First-principles data

We ran optB88-vdW on scandium sesquiselenide (Fddd, No. 70) (-1% biaxial strain in the (001) plane) and found that its computed band-gap energy is 0.55 eV. In the lab, unstrained Sc2Se3 (Fddd) shows a band gap of 2.13 eV.
When WPtS3Te (P3m1) is calculated with HSEsol, the computed band-gap energy is 0.00 eV.
When rutile tantalum(IV) oxide (+2.25% uniaxial strain along [100], other dimensions held) is calculated with LAK, the computed band-gap energy is 0.00 eV. In experiments on TaO2 (P42/mnm), the band gap is 0.3 eV (film, spectroscopic ellipsometry).
When BaNi2Si (Pmmn) is calculated with BLYP, the computed band-gap energy is 0.00 eV.